Computed values

crystal & symmetry & system & method & remark & result & experiment \\
\hline
W3MoSe5Te3 & P3m1 & +1.5% shear strain between [11-20] and [0001] & rev-vdW-DF2 & - & calculated minimum vertical band gap 0.636 eV & - \\
delta′-NbN & P63/mmc & +1% uniaxial strain along [0001] & PBE & - & lowest q = 0 optical phonon frequency ν_opt (minus sign if imaginary) 166.6 cm^-1 & - \\
Zn₂InMn₃O₈ & R-3m, rhombohedral & - & PBE+U & - & a 6.105 Å; c-axis lattice parameter 15.23 Å & - \\
3C-GaP & - & - & PBE0@PBE & - & calculated electronic band gap 2.96 eV & band gap 2.26 eV (300 K) \\
TiO₂ & Fd-3m, cubic & - & PBE & - & cell volume per atom 24.7 Å³ per atom & TiO2 (P42/mnm): volume 10.41 Å³/atom (diffraction) \\
YbMg₂SbBi & P3m1, trigonal & -2.25% strain applied along the [0001] axis & PBE & doubtful & c-axis lattice parameter 7.434 Å; maximum first-shell Mg–neighbour separation r_max 3.371 Å & - \\
SrScGa₈ & C2/m, monoclinic & - & PET-OMat-S (machine-learned potential) & - & cell volume per atom 20.4 Å³ per atom & - \\
CaH₂O₂ & - & atomically thin sheet, under an in-plane biaxial strain of -1.5% & HSE06@PBE & - & ionization potential (IP) 6.34 eV & - \\
WTi & P2₁/m, monoclinic & - & PBEsol & - & density of states within about 0.2 eV of the Fermi energy 1.189 states/eV per atom; ⟨v_F⟩ 3.356 10⁵ m/s; Drude plasma energy ħω_p averaged over directions 5.450 eV; mean ρ_0 × λ over crystal directions 7.206 10⁻¹⁶ Ω m² & - \\
w-BN & P6₃mc, hexagonal & - & r2SCAN & doubtful: it includes the strain energy of another functional's geometry & ΔE_f -1.30 eV/atom & formation enthalpy -262 kJ/mol (w-BN (wurtzitic), 298 K, derived from measured w-BN to h-BN transformation enthalpy, differential scanning calorimetry) \\
Sr₂HfSnO₆ & I4/m, tetragonal & [110] axis strained by -3%, remaining dimensions unchanged & PBE & doubtful & hole eff. mass (directional harmonic avg.) 2.049 m_e & - \\
Ca₃PSb & Pmm2, orthorhombic & -0.75% (010) biaxial strain & GW (G₀W₀@PBE) & - & calculated minimum vertical band gap 1.043 eV & - \\
SnZrS₄ & P3m1, trigonal & - & PET-OMat-S+D3(BJ) (machine-learned potential) & - & ΔE_f -1.11 eV/atom & - \\
gamma-InSe & - & P = 1.5 GPa & vdW-DF2 & - & lowest q = 0 optical phonon frequency ν_opt (minus sign if imaginary) 36.49 cm^-1 & - \\
PtSO & R3m & on the lattice of NiSO & PBE+D3(BJ) & without LO-TO splitting & highest Γ-point phonon frequency 514 cm^-1 & - \\
ordered Ge₀.₇₅Si₀.₂₅O₂ & C2, monoclinic & - & PBE & - & cell volume per atom 15.6 Å³ per atom & - \\
ordered Ga₀.₅Al₀.₅As & Pmn2₁, orthorhombic & - & GFN1-xTB (tight binding) & - & cell volume per atom 22.8 Å³ per atom & - \\
CdCoO₃ & P4/mmm, tetragonal & - & PBE+U & - & density of states within about 0.2 eV of the Fermi energy 0.429 states/eV per atom; spin polarisation near the Fermi level -59.50 %; largest atomic spin magnetic moment 1.981 μB & - \\
ScB₇N₈ & Cmm2, orthorhombic & - & PBE+D3(BJ) & - & ρ 2.563 g/cm³; average nearest-neighbor distance ⟨d_NN⟩ 1.483 Å; a 5.316 Å; lattice parameter b 12.50 Å; c-axis lattice parameter 4.537 Å; average Sc-site bond length (3 nearest neighbors) 1.850 Å & - \\
Pb₂ZrTiO₆ & P4mm, tetragonal & under biaxial strain of +1.6% in the (001) plane, other dimensions fixed & PBEsol & - & calculated electronic band gap 1.74 eV & - \\
NbRe₃S₄Te₄ & R3m, rhombohedral & - & r2SCAN & - & ρ 7.953 g/cm³; average nearest-neighbor distance ⟨d_NN⟩ 2.497 Å; a 7.085 Å; c-axis lattice parameter 18.59 Å; average Nb-site bond length (3 nearest neighbors) 2.371 Å & - \\
Li₂TaNbO₆ & C2/c, monoclinic & - & HSE06@PBE & - & calculated electronic band gap 5.81 eV & - \\
ordered Ga₀.₅Al₀.₅N & P3m1, trigonal & - & LDA & - & lowest q = 0 optical phonon frequency ν_opt (minus sign if imaginary) 184.3 cm^-1 & - \\
Zn₂GeSiN₄ & P2₁, monoclinic & - & LDA & - & CBM effective mass 0.28 m_e & - \\